First-principles data

Q: What does r²SCAN+D3(BJ) give for ZnS (zinc sulfide) in P3m1?
A: The ε_∞ (isotropic average) is 5.408, the n_∞ (orientational average) is 2.326 and the birefringence Δn (n_e − n_o) is 0.011.
As measured, ZnS (sphalerite, F-43m) has a refractive index of 2.37 (at 589 nm, mineral). As measured, ZnS (wurtzite, P63mc) has a size of the birefringence of 0.004 (single crystal, at 1400 nm). As measured, ZnS (zinc blende, F-43m) has an electronic permittivity of 5.1.

Task: estimate the HSE03 result for MnFe2Co3 in P4/mmm.
Answer: DOS near E_F (about ±0.2 eV) 0.286 states/eV per atom, spin polarisation near the Fermi level -27.28 % and maximum local spin moment 3.672 μB

Q: What does r2SCAN meta-GGA give for La2PtSi3 in Imm2?
A: The lowest Γ-point phonon frequency excluding acoustic modes (imaginary reported as negative) is 81.12 1/cm.

Task: estimate the HSE06 hybrid DFT result for monoclinic gallium(III) sulfide (-1.5% strain applied along the [010] axis) (remark: without LO-TO splitting).
Answer: top zone-centre optical mode 411 1/cm
Measurements on unstrained Ga2S3 (Cc) find a highest zone-centre phonon of 407 cm⁻¹ (powder, Raman scattering).

Task: estimate the DFT (PBEsol) result for Ca3MgN in Pm-3m.
Answer: electron-phonon resistivity at 300 K 20.6 micro-ohm cm

Q: What does DFT (PBEsol) give for Bi2SnTe in I-42d?
A: The DOS near E_F (about ±0.2 eV) is 0.615 states/eV per atom.

Task: estimate the AM05 result for Sc3NiGa2Al3 in P-62m.
Answer: average volume per atom 16.7 Å^3/atom

Task: estimate the SevenNet-0 (machine-learned potential) result for RuPtO4 in Cmmm (-1.2% isotropic strain within the (001) plane) (remark: without LO-TO splitting).
Answer: top zone-centre optical mode 682 1/cm

Task: estimate the r2SCAN meta-GGA result for wolframite-type gallium tantalate (+1% strain applied along the [100] axis).
Answer: longest Ga bond length in the first coordination shell 2.046 angstrom and average strain perpendicular to the loading direction -0.356 %

Q: What does r2SCAN meta-GGA give for Mg2Cd2SeTe3 in Fmm2?
A: The heat of formation is -0.88 eV atom⁻¹.

Q: What does PET-MAD-S 1.6 (machine-learned potential) give for Mo2RhIr in Pmmm?
A: The Hill shear modulus is 125.6 GPa, the Young's modulus (Voigt–Reuss–Hill average) is 320.3 GPa, the Voigt-Reuss-Hill Poisson ratio ν_VRH is 0.276, the longitudinal acoustic velocity (polycrystalline average) is 5.425 km/s, the transverse elastic wave velocity in the polycrystal is 3.019 km/s and the Debye characteristic temperature from elastic data is 408.8 K.

Task: estimate the r2SCAN meta-GGA result for Cs2LiAlCl6 in Fm-3m (at 1.5 GPa).
Answer: average volume per atom 24.4 Å^3/atom

Task: estimate the HSE06 hybrid DFT result for YCuP2 in I-4m2 (remark: doubtful: it includes the strain energy of another functional's geometry).
Answer: heat of formation -0.89 eV atom⁻¹

Task: estimate the MACE-MPA-0 (machine-learned potential) result for ZrCo2As2 in I4/mmm (remark: without LO-TO splitting).
Answer: top zone-centre optical mode 286 1/cm

Q: What does TM give for MgSn5 in P-62m?
A: The DOS near E_F (about ±0.2 eV) is 0.485 states/eV per atom.

Q: What does HSE06+D3(BJ) give for PtPO2F6 in Cmmm?
A: The maximum local spin moment is 0.455 μB.

Task: estimate the HSE12 result for MgYAu2Zn2 in P-3m1.
Answer: DOS near E_F (about ±0.2 eV) 0.358 states/eV per atom

Q: What does r2SCAN meta-GGA give for Mg2V2O7 in P-1 (+0.8% uniaxial strain along [100])?
A: The energy difference ΔE with respect to the unstrained lattice is 0.287 meV atom⁻¹ and the axial stress under uniaxial loading (tensile positive) is 0.926 GPa.

Q: What does PET-OMAD-S (machine-learned potential) give for HfZr2Pt3Sn3 in Amm2?
A: The lowest Γ-point phonon frequency excluding acoustic modes (imaginary reported as negative) is 35.85 1/cm.

Task: estimate the r2SCAN meta-GGA result for Nb2Ta2CN2 in Imm2.
Answer: electron-phonon resistivity at 300 K 46.4 micro-ohm cm

Q: What does r2SCAN meta-GGA give for Cs5AgCl4 in I4/mmm?
A: The electron effective mass m* is 0.40 mₑ.

Task: estimate the r2SCAN meta-GGA result for MgZn2S3 in P31m.
Answer: lattice parameter along the a axis 6.716 angstrom, unit-cell parameter c 6.330 angstrom, density ρ 3.374 g/cm^3 and ⟨d_NN⟩ 2.350 angstrom

Q: What does DFT (PBEsol) give for YCO in C2/m?
A: The average volume per atom is 13.8 Å^3/atom.

Q: What does r2SCAN meta-GGA give for YSc4AlN6 in P-3m1?
A: The heat of formation is -1.97 eV atom⁻¹.

Q: What does HSE06 hybrid DFT give for ZrSn in Cmcm?
A: The calculated band gap is 0.00 eV.

Task: estimate the r2SCAN meta-GGA result for Ba2MgCdZn2Se6 in C2/m.
Answer: average of the 6 shortest interatomic distances from the Cd site 2.874 angstrom

Task: estimate the HSE06 hybrid DFT result for ZnSiN2 (zinc silicon nitride) in P3m1 (under 3 GPa pressure).
Answer: calculated lowest direct bandgap 2.155 eV

Task: estimate the PBEsol+D3(BJ) result for ZnIn2SnN4 in I-4.
Answer: average volume per atom 14.4 Å^3/atom

Task: estimate the DFT (PBEsol) result for Rh3CuAl4 in P4/mmm.
Answer: bulk modulus B 188 GPa

Task: estimate the N12 result for tiemannite (mercury selenide) (-0.5% strain applied along the [111] axis).
Answer: energy difference ΔE with respect to the unstrained lattice 0.148 meV atom⁻¹ and axial stress under uniaxial loading (tensile positive) -0.281 GPa

Task: estimate the DFT (PBEsol) result for Sr2CuZnO4 in P4/mmm (+2% isotropic strain within the (001) plane).
Answer: DOS near E_F (about ±0.2 eV) 0.092 states/eV per atom, energy difference ΔE with respect to the unstrained lattice 7.940 meV atom⁻¹ and average in-plane stress (σ_xx + σ_yy)/2 (tensile > 0) 3.923 GPa

Q: What does DFT (PBEsol) give for BaSiF6 (barium hexafluorosilicate) in R-3m (+3% strain applied along the [0001] axis)?
A: The lowest Γ-point phonon frequency excluding acoustic modes (imaginary reported as negative) is 19.57 1/cm.